DFT results

DFT-HSE06 run on F6GeSr (R-3, no. 148) finished: calculated direct band gap = 9.01 eV
DFT-HSE06 run on O5TeZn2 (C2/c, no. 15) finished: calculated direct band gap = 3.36 eV, calculated E_gap with SO coupling = 3.20 eV, ρ = 6.26 g/cm^3, formation energy ΔEcp relative to the most competing phases = 22 meV/atom
DFT-HSE06 run on Mg2Ge2As3P (C2) finished: calculated direct band gap = 1.77 eV, ρ = 3.89 g/cm^3, formation energy ΔEcp relative to the most competing phases = 13 meV/atom
DFT-HSE06 run on wurtzite AsGa (P6_3mc, no. 186) finished: calculated direct band gap = 1.35 eV; vs experimental value: AsGa (zincblende, F-43m): band gap = 1.43 eV
DFT-HSE06 run on cubic CdTe finished: calculated direct band gap = 1.51 eV; vs experimental value: band gap = 1.5 eV (bulk)
DFT-HSE06 run on CuBSeS (Cc) finished: calculated direct band gap = 2.36 eV
DFT-HSE06 run on Ca4Bi2O (I4/mmm) finished: calculated direct band gap = 1.76 eV
DFT-HSE06 run on CdHgSSe (R3m, no. 160) finished: calculated direct band gap = 0.66 eV
DFT-HSE06 run on double perovskite O6OsSr2Y finished: calculated direct band gap = 2.41 eV
DFT-HSE06 run on orthorhombic perovskite O3ScTb (remark: 4f levels left out) finished: calculated direct band gap = 6.34 eV; vs experimental value: O3ScTb (Pnma): optical gap = 5.61 eV (extrapolated as a direct edge, at an unstated temperature, by spectroscopic ellipsometry, on a film)
DFT-HSE06 run on zircon-type O4SiTi finished: calculated direct band gap = 4.45 eV
DFT-HSE06 run on CaPbTe2 (R-3m, no. 166) finished: calculated direct band gap = 2.03 eV
DFT-HSE06 run on Bi3Mo2O12Sb (P1, no. 1) finished: calculated direct band gap = 3.02 eV
r2SCAN+U run on AgFe2Mo3O12 (P-1, no. 2) finished: calculated direct band gap = 0.76 eV, calculated E_gap with SO coupling = 0.76 eV
r2SCAN+rVV10 run on ordered InTe0.5Se0.5 (P-6m2, no. 187) finished: calculated direct band gap = 0.40 eV
DFT-HSE06 run on AlInS2Se (Cmc2_1, no. 36) finished: calculated direct band gap = 2.73 eV
HSEsol run on ZnBe2Te3 (Cc) finished: calculated direct band gap = 2.98 eV, calculated E_gap with SO coupling = 2.29 eV, ρ = 5.43 g/cm^3, formation energy ΔEcp relative to the most competing phases = 11 meV/atom
HSE06+D3 run on S3Sb2 (Pnma, no. 62) finished: calculated direct band gap = 1.68 eV, ρ = 4.91 g/cm^3, formation energy ΔEcp relative to the most competing phases = -82 meV/atom; vs experimental value: smallest direct gap = 1.72 eV (single crystal, optical absorption), density = 4.6 g/cm³ (black, 298 K)
DFT-HSE06 run on NNd3S3 (Pnma, no. 62) (remark: 4f levels left out) finished: calculated direct band gap = 1.91 eV, calculated E_gap with SO coupling = 1.90 eV
r2SCAN0 run on SrB4O7 (Pmn21) finished: calculated direct band gap = 10.88 eV, ρ = 4.08 g/cm^3, formation energy ΔEcp relative to the most competing phases = -31 meV/atom; vs experimental value: density = 4.01 g/cm³ (orthorhombic, single crystal)
DFT-r2SCAN run on S2Sc (Immm, no. 71) finished: calculated direct band gap = 1.01 eV
DFT-HSE06 run on MgRuO4 (P2/c) finished: calculated direct band gap = 1.46 eV, calculated E_gap with SO coupling = 1.37 eV
r2SCANh run on La4O9Sb2 (P1, no. 1) finished: calculated direct band gap = 3.67 eV, calculated E_gap with SO coupling = 3.41 eV, ρ = 5.21 g/cm^3, formation energy ΔEcp relative to the most competing phases = 159 meV/atom
DFT-r2SCAN run on Pb2ZrTiO6 (I4mm) finished: calculated direct band gap = 3.06 eV